DFT results

WB4 (space group Immm), [100]–[010] shear strain: +2.25%
functional: WC
density of states within about 0.2 eV of the Fermi level: 0.084 states/eV per atom

NiCo2RuSi2 (space group P3m1)
functional: LDA
density of states within about 0.2 eV of the Fermi level: 0.838 states/eV per atom
spin polarisation near the Fermi level: -8.24 %
shear modulus (Hill average): 60.08 GPa
Young's modulus (Hill average): 167.6 GPa
elastic constant C11: 393.4 GPa
elastic constant C12: 263.9 GPa

SnCd3SeTe3 (space group R3m), at the lattice parameters of Mg3SnSeTe3
functional: r2SCAN-L
density of states within about 0.2 eV of the Fermi level: 0.149 states/eV per atom

AlFe2B2 (space group Cmmm)
functional: LDA
density of states within about 0.2 eV of the Fermi level: 0.644 states/eV per atom
spin polarisation near the Fermi level: -8.43 %
largest spin moment on one atom: 1.043 μB
measured: ordered moment 1 μB (orthorhombic AlFe2B2 type, powder, for Fe, magnetometry)

Ta2N (space group P-31m), +2.4% uniaxial strain along [1-100]
functional: PBEsol
density of states within about 0.2 eV of the Fermi level: 0.363 states/eV per atom
energy relative to the unstrained cell: 8.275 meV/atom
uniaxial stress, positive in tension: 8.612 GPa

V2Al (space group I4/mcm)
functional: LDA
density of states within about 0.2 eV of the Fermi level: 1.146 states/eV per atom
largest spin moment on one atom: 0.000 μB

AuCuLaGe2 (space group I-4m2)
functional: r2SCAN+SOC
density of states within about 0.2 eV of the Fermi level: 0.260 states/eV per atom

gupeiite (Fe3Si)
functional: TM
density of states within about 0.2 eV of the Fermi level: 0.765 states/eV per atom
mean Fermi velocity: 2.510 10⁵ m/s
spin polarisation near the Fermi level: -2.03 %
largest spin moment on one atom: 2.484 μB
measured: ordered moment 2.15 μB (Cu2MnAl type, for Fe, Fe II site)

B2 CuPd (space group Pm-3m)
functional: r2SCAN
remark: doubtful: the average over energy may be far from the value at the Fermi level itself, and can even change the other way
density of states within about 0.2 eV of the Fermi level: 0.875 states/eV per atom

Cu3Ni2 (space group P-3m1)
functional: PBEsol
density of states within about 0.2 eV of the Fermi level: 1.215 states/eV per atom

IrF4 (space group Fdd2), biaxially strained by -1% in the (100) plane
functional: PBEsol
density of states within about 0.2 eV of the Fermi level: 0.697 states/eV per atom
spin polarisation near the Fermi level: -89.19 %
largest spin moment on one atom: 0.657 μB
energy relative to the unstrained cell: 0.791 meV/atom
mean in-plane stress, positive in tension: -0.501 GPa

ScLiAlSn (space group Pmmm)
functional: revTPSS
density of states within about 0.2 eV of the Fermi level: 0.304 states/eV per atom
mean Fermi velocity: 6.632 10⁵ m/s

CuCoRu2W4 (space group Amm2)
functional: r2SCAN
density of states within about 0.2 eV of the Fermi level: 0.635 states/eV per atom

MoZrHfTe6 (space group P3m1)
functional: HSE06
density of states within about 0.2 eV of the Fermi level: 0.202 states/eV per atom

Al5Ag3 (space group Cm), biaxially strained by +1% in the (001) plane
functional: optPBE-vdW
density of states within about 0.2 eV of the Fermi level: 0.281 states/eV per atom

NiRu5W2 (space group Amm2), biaxially strained by +1% in the (001) plane
functional: PBEsol
density of states within about 0.2 eV of the Fermi level: 0.700 states/eV per atom
energy relative to the unstrained cell: 5.195 meV/atom
mean in-plane stress, positive in tension: 6.018 GPa

Co3As (space group Pm-3n)
functional: PBEsol+SOC
density of states within about 0.2 eV of the Fermi level: 1.542 states/eV per atom
largest spin moment on one atom: 1.356 μB
largest orbital moment on one atom, in size: 0.077 μB

TaP (space group Cmcm), biaxially strained by -1% in the (001) plane
functional: r2SCAN
density of states within about 0.2 eV of the Fermi level: 0.390 states/eV per atom
mean Fermi velocity: 5.303 10⁵ m/s
energy relative to the unstrained cell: 3.293 meV/atom
mean in-plane stress, positive in tension: -3.496 GPa

RhLaSi2 (space group Cmcm)
functional: SCAN
density of states within about 0.2 eV of the Fermi level: 0.502 states/eV per atom

GaZnAgSe3 (space group Cm)
functional: PBEsol
density of states within about 0.2 eV of the Fermi level: 0.036 states/eV per atom

Sn3In (space group I-42d)
functional: r2SCAN
remark: doubtful: the k-mesh, or the interpolation on it, may be too coarse
density of states within about 0.2 eV of the Fermi level: 0.403 states/eV per atom

In2Au3PdCa2 (space group P3m1), pressurized to 4 GPa
functional: HSE06
density of states within about 0.2 eV of the Fermi level: 0.371 states/eV per atom

V7Ta (space group I4/mmm), [001]–[100] shear strain: +3%
functional: HSE06
density of states within about 0.2 eV of the Fermi level: 1.255 states/eV per atom

MnVLaP2 (space group I-4m2)
functional: r2SCAN
remark: doubtful
density of states within about 0.2 eV of the Fermi level: 0.469 states/eV per atom
spin polarisation near the Fermi level: -33.27 %
shear modulus (Hill average): 46.24 GPa
Young's modulus (Hill average): 118.0 GPa
elastic constant C11: 154.4 GPa
elastic constant C12: 52.53 GPa

AgNb2 (space group Fmmm)
functional: PBEsol
density of states within about 0.2 eV of the Fermi level: 0.665 states/eV per atom
mean Fermi velocity: 4.651 10⁵ m/s

ordered In0.5Al0.5P0.75Sb0.25 (space group R3m), -3% (11-20) biaxial strain, out-of-plane dimension fixed
functional: r2SCAN
density of states within about 0.2 eV of the Fermi level: 0.062 states/eV per atom
energy relative to the unstrained cell: 24.29 meV/atom
mean in-plane stress, positive in tension: -5.478 GPa

YNi4Cd (space group F-43m), -1% biaxial strain in the (001) plane
functional: SCAN+rVV10
density of states within about 0.2 eV of the Fermi level: 0.639 states/eV per atom

Cu8SnGe (space group P422), +1% uniaxial strain along [110]
functional: LDA
density of states within about 0.2 eV of the Fermi level: 0.274 states/eV per atom

Ti2WSi3 (space group Amm2)
functional: LDA
density of states within about 0.2 eV of the Fermi level: 0.472 states/eV per atom

NiAgCu2 (space group P2/m), -1% biaxial strain in the (100) plane
functional: PBEsol
density of states within about 0.2 eV of the Fermi level: 0.517 states/eV per atom
mean Fermi velocity: 5.034 10⁵ m/s
energy relative to the unstrained cell: 2.525 meV/atom
mean in-plane stress, positive in tension: -3.115 GPa

LaGa2 (space group P6/mmm), -1% uniaxial strain along [1-100]
functional: r2SCAN
density of states within about 0.2 eV of the Fermi level: 0.463 states/eV per atom
mean Fermi velocity: 5.173 10⁵ m/s
energy relative to the unstrained cell: 1.124 meV/atom
uniaxial stress, positive in tension: -1.552 GPa

YScTi2V2Ir4 (space group C222), -4.5% biaxial strain in the (001) plane, other dimensions held
functional: r2SCAN
density of states within about 0.2 eV of the Fermi level: 0.589 states/eV per atom
energy relative to the unstrained cell: 100.6 meV/atom
mean in-plane stress, positive in tension: -21.95 GPa